1. LaAc3 in Pm-3m: DFT (r2SCAN) mass per unit volume 7.757 g/cm³, nearest-neighbor distance averaged over all atoms 3.959 Å, length of lattice vector a 5.599 Å, mean Ac–neighbor distance (12 nearest neighbors) 3.959 Å, mean La–neighbor distance (12 nearest neighbors) 3.959 Å
2. La3BiSc2Al2O12 in P-4: DFT-PBEsol mass per unit volume 6.754 g/cm³, nearest-neighbor distance averaged over all atoms 2.026 Å, length of lattice vector a 5.488 Å, length of lattice vector c 7.850 Å, mean La–neighbor distance (8 nearest neighbors) 2.606 Å, mean Bi–neighbor distance (8 nearest neighbors) 2.602 Å
3. ordered ScTa0.5Nb0.5O4 in P2: DFT-PBEsol mass per unit volume 5.883 g/cm³, nearest-neighbor distance averaged over all atoms 1.948 Å, length of lattice vector a 4.808 Å, b lattice parameter 5.673 Å, length of lattice vector c 5.091 Å, conventional unit cell angle β 91.30 degrees
4. In3AlGa2Sb6 in C2: DFT-PBEsol mass per unit volume 5.425 g/cm³, nearest-neighbor distance averaged over all atoms 2.707 Å, length of lattice vector a 14.19 Å, b lattice parameter 6.304 Å, length of lattice vector c 8.970 Å, conventional unit cell angle β 108.7 degrees
5. Rb3B2Ta3O12 in P-62m: DFT-PBEsol mass per unit volume 6.278 g/cm³, nearest-neighbor distance averaged over all atoms 1.853 Å, length of lattice vector a 8.869 Å, length of lattice vector c 3.933 Å, mean Rb–neighbor distance (17 nearest neighbors) 3.100 Å
6. ordered NbPtS0.5Se3.5 in Pm: PBE+D3(BJ) mass per unit volume 7.906 g/cm³, nearest-neighbor distance averaged over all atoms 2.502 Å, length of lattice vector a 6.032 Å, b lattice parameter 3.543 Å, length of lattice vector c 11.41 Å, conventional unit cell angle β 90.67 degrees
7. ordered Mg3Sb0.5As1.5 in R-3m: DFT (r2SCAN) mass per unit volume 3.319 g/cm³, nearest-neighbor distance averaged over all atoms 2.679 Å, length of lattice vector a 9.013 Å, length of lattice vector c 10.50 Å, mean As–neighbor distance (6 nearest neighbors) 2.679 Å, mean Sb–neighbor distance (6 nearest neighbors) 2.841 Å
8. ordered Hf0.5Ti0.5GeO4 in Immm: DFT-PBEsol mass per unit volume 6.623 g/cm³, nearest-neighbor distance averaged over all atoms 1.928 Å, length of lattice vector a 5.931 Å, b lattice parameter 6.450 Å, length of lattice vector c 6.549 Å, mean Hf–neighbor distance (6 nearest neighbors) 2.045 Å
9. Hf2ZrSnO8 in Pm: DFT-PBE mass per unit volume 8.319 g/cm³, nearest-neighbor distance averaged over all atoms 2.049 Å, length of lattice vector a 5.337 Å, b lattice parameter 3.581 Å, length of lattice vector c 7.258 Å, conventional unit cell angle β 90.07 degrees
10. ScInGa2O6 in R3: DFT (r2SCAN) mass per unit volume 6.031 g/cm³, nearest-neighbor distance averaged over all atoms 1.973 Å, length of lattice vector a 5.225 Å, length of lattice vector c 13.81 Å, mean In–neighbor distance (6 nearest neighbors) 2.183 Å, mean Ga–neighbor distance (6 nearest neighbors) 2.023 Å
11. ordered Cs0.25Rb0.75H in Pm-3m: DFT-PBEsol mass per unit volume 2.976 g/cm³, nearest-neighbor distance averaged over all atoms 3.016 Å, length of lattice vector a 6.032 Å, mean Rb–neighbor distance (6 nearest neighbors) 3.016 Å, mean Cs–neighbor distance (6 nearest neighbors) 3.016 Å
12. ZrSn2GeO8 in I-4: DFT-PBEsol mass per unit volume 6.748 g/cm³, nearest-neighbor distance averaged over all atoms 1.935 Å, length of lattice vector a 4.980 Å, length of lattice vector c 10.50 Å, mean Zr–neighbor distance (4 nearest neighbors) 2.074 Å, mean Sn–neighbor distance (4 nearest neighbors) 2.086 Å
13. Sr4Zr3SnO12 in P4/m: DFT-PBE mass per unit volume 5.523 g/cm³, nearest-neighbor distance averaged over all atoms 2.198 Å, length of lattice vector a 5.796 Å, length of lattice vector c 8.365 Å, mean Sn–neighbor distance (6 nearest neighbors) 2.086 Å, mean Zr–neighbor distance (6 nearest neighbors) 2.100 Å
14. PtPdCo2Si3Ge in Pm: DFT-PBE mass per unit volume 8.661 g/cm³, nearest-neighbor distance averaged over all atoms 2.350 Å, length of lattice vector a 5.339 Å, b lattice parameter 3.446 Å, length of lattice vector c 6.005 Å, conventional unit cell angle β 90.80 degrees
15. ordered Al2Mg0.5Zn0.5O4 in F-43m: DFT-PBE mass per unit volume 3.963 g/cm³, nearest-neighbor distance averaged over all atoms 1.939 Å, length of lattice vector a 8.172 Å, mean Zn–neighbor distance (4 nearest neighbors) 1.973 Å, mean Mg–neighbor distance (4 nearest neighbors) 1.962 Å
16. ordered In0.25Ga0.25Al0.5Sb in I-42m: DFT-PBE mass per unit volume 4.803 g/cm³, nearest-neighbor distance averaged over all atoms 2.708 Å, length of lattice vector a 6.315 Å, length of lattice vector c 12.58 Å, mean In–neighbor distance (4 nearest neighbors) 2.840 Å, mean Ga–neighbor distance (4 nearest neighbors) 2.685 Å
17. ordered NbMoSe3Te0.5S0.5 in P3m1: PBE+D3(BJ) mass per unit volume 6.810 g/cm³, nearest-neighbor distance averaged over all atoms 2.554 Å, length of lattice vector a 3.349 Å, length of lattice vector c 25.39 Å, mean Te–neighbor distance (3 nearest neighbors) 2.775 Å, mean S–neighbor distance (3 nearest neighbors) 2.459 Å
18. BiFeO3 in R3c: DFT-PBEsol (remark: not the ground state) mass per unit volume 9.022 g/cm³, nearest-neighbor distance averaged over all atoms 2.030 Å, length of lattice vector a 5.459 Å, length of lattice vector c 13.38 Å, mean Fe–neighbor distance (6 nearest neighbors) 1.964 Å; vs expt.: density = 8.39 g/cm³ (polycrystal, X-ray), a = 5.571, c = 13.868 Å (rhombohedrally distorted perovskite, single crystal, 300 K, hexagonal setting, single-crystal X-ray diffraction)
19. Al3PSbAs in Cm: DFT (r2SCAN) mass per unit volume 3.549 g/cm³, nearest-neighbor distance averaged over all atoms 2.443 Å, length of lattice vector a 17.76 Å, b lattice parameter 4.083 Å, length of lattice vector c 8.185 Å, conventional unit cell angle β 103.4 degrees
20. Sc10InGaN12 in C2/m: DFT-PBE mass per unit volume 4.809 g/cm³, nearest-neighbor distance averaged over all atoms 2.232 Å, length of lattice vector a 11.09 Å, b lattice parameter 6.397 Å, length of lattice vector c 9.536 Å, conventional unit cell angle β 125.0 degrees
21. LaY3Al4O12 in Im-3m: DFT-PBE mass per unit volume 5.587 g/cm³, nearest-neighbor distance averaged over all atoms 2.024 Å, length of lattice vector a 7.485 Å, mean La–neighbor distance (12 nearest neighbors) 2.672 Å, mean Y–neighbor distance (12 nearest neighbors) 2.638 Å
22. Sr3AlN3 in P6_3/m: DFT-PBE mass per unit volume 4.036 g/cm³, nearest-neighbor distance averaged over all atoms 2.154 Å, length of lattice vector a 7.650 Å, length of lattice vector c 5.388 Å, mean Al–neighbor distance (3 nearest neighbors) 1.862 Å
23. NaLiBaSrH6 in I-4m2: DFT-PBE mass per unit volume 3.263 g/cm³, nearest-neighbor distance averaged over all atoms 2.130 Å, mean Ba–neighbor distance (12 nearest neighbors) 2.865 Å, mean Sr–neighbor distance (12 nearest neighbors) 2.865 Å
24. Cu5Ag3 in I4/mmm: DFT (r2SCAN) mass per unit volume 9.707 g/cm³, nearest-neighbor distance averaged over all atoms 2.672 Å, length of lattice vector a 5.435 Å, length of lattice vector c 7.428 Å, mean Ag–neighbor distance (12 nearest neighbors) 2.687 Å, mean Cu–neighbor distance (12 nearest neighbors) 2.687 Å